* hexagonal ordered Ba$_{0.5}$Ca$_{0.5}$S(11$\bar{2}$0) surface in P6$_3$/mmc, No. 194, 8.3 Å film: PET-OMat-S (machine-learned potential) surface formation energy 0.59 J/m²
* tetragonal BeGeN$_2$ in I$\bar{4}$2d, No. 122: HSE12 calculated band-gap energy 4.87 eV [experimental value: BeGeN2 (Pmc21): band gap = 4.9 eV (powder, diffuse reflectance)]
* orthorhombic ordered Ga$_{0.2}$Al$_{0.8}$P$_{0.4}$Sb$_{0.6}$ in Imm2, No. 44, neutral Sb vacancy (next to 4 Al), 30-atom cell, from the pure elements: PBEsol defect formation energy 3.15 eV
* orthorhombic ordered W$_{0.5}$Mo$_{0.5}$(010) surface in Amm2, No. 38, 4.4 Å film: AM05 work function φ 4.25 eV
* trigonal CdScCsBr$_6$(11$\bar{2}$0) surface in P312, No. 149, 10.5 Å film: HISS calculated band-gap energy 4.79 eV
* Ti3Ir2Sn3 in P-62m: SCAN near-Fermi-level density of states (DOS, window half-width ≈ 0.4 eV) 0.685 states/eV per atom
* rhombohedral LaAlO3 in R-3c, Ni substituting for Al, 12.5% Ni: HSE06 calculated largest gap near E$_F$ 1.952 eV, calculated electronic gap between occupied and empty levels 1.599 eV, total magnetic moment per cell 1 Bohr magnetons, max. atomic spin moment m$_s$ 0.911 Bohr magnetons [experimental value: undoped LaAlO3 (R-3c): band gap = 5.6 eV (single crystal, optical measurement)]
* orthorhombic ordered In$_{0.2}$Ga$_{0.2}$Al$_{0.6}$Sb in Imm2, No. 44: PBEsol (remark: without LO-TO splitting) highest phonon wavenumber at q = 0 (without LO–TO splitting) 327 cm⁻¹